DFT results

Task: estimate the r2SCAN meta-GGA result for Mg2CuZn3 in P4332.
Answer: net magnetic moment μ 0.00 μB/atom

Q: What does r2SCAN meta-GGA give for a hydrogen interstitial defect ($\mathrm{H_{i}}$) in Co$_4$ScSi$_2$ in P4$_2$/mnm, tetragonal?
A: The binding energy of an extra hydrogen atom to the host lattice is -0.09 eV, the change in cell volume induced by one extra hydrogen atom is 0.9 Å³, the H-induced change in net cell magnetic moment (one atom added) is -1.02 Bohr magnetons and the decrease in total magnetic moment on adding one H atom is 1.02 Bohr magnetons.

Q: What does r2SCAN meta-GGA give for InY$_4$Te$_3$ in Pm$\bar{3}$m, cubic?
A: The ρ$_{calc}$ is 5.99 g/cm^3, the formation energy ΔE$_{cp}$ relative to the most competing phases is 17 meV/atom, the cohesive energy (E$_{coh}$) is 4.54 eV atom⁻¹ and the density of states at the Fermi level is 0.34 per eV per atom.

Task: estimate the HSE06 hybrid DFT result for Ti3Te2O12 in P321.
Answer: calculated band gap E$_g$ 3.70 eV

Task: estimate the r2SCAN meta-GGA result for Nb$_{34}$Ca$_6$C$_{39}$ in I4/m, tetragonal.
Answer: V/N 11.8 Å3/atom

Q: What does r2SCAN meta-GGA give for Ba2PN3 in Cmcm?
A: The bulk modulus is 89 GPa.

Q: What does r²SCAN+rVV10 give for PbRbBr$_3$ in Cmcm, orthorhombic?
A: The calculated band gap E$_g$ is 3.13 eV.

Task: estimate the HSE06 hybrid DFT result for Mg$_9$Sb$_2$AsN$_3$ in P$\bar{3}$m1, trigonal.
Answer: valence-band N$_v$*K* at the HSE06 level 1.4, HSE06 hole effective mass along the lightest direction 0.39 mₑ, largest principal hole effective mass (HSE06) 0.41 mₑ, smallest HSE06-calculated vertical energy distance from the hole band to the next band near the VB edge 0.00 eV, assured N$_v$*K* for holes (HSE06) 1.4 and assured HSE06 hole DOS effective mass 0.52 mₑ

When ZnWO4 (P2/c) is measured, the volume is 11.03 Å³/atom (diffraction).
Q: What does r²SCAN+rVV10 give for ZnWO4 in P2/c?
A: The V/N is 10.8 Å3/atom.

Q: What does r2SCAN meta-GGA give for Y$_3$SiN$_4$H in I4/mcm, tetragonal?
A: The E$_f$ is -1.57 eV atom⁻¹.

Q: What does HSE06 hybrid DFT give for Sr3Sc2O5F2 in I4/mmm?
A: The V/N is 14.6 Å3/atom.

Task: estimate the r²SCAN+rVV10 result for a (110)-oriented surface of SnIn$_2$ZnN$_4$ in Pmn2$_1$, orthorhombic.
Answer: surface energy γ 1.57 J/m^2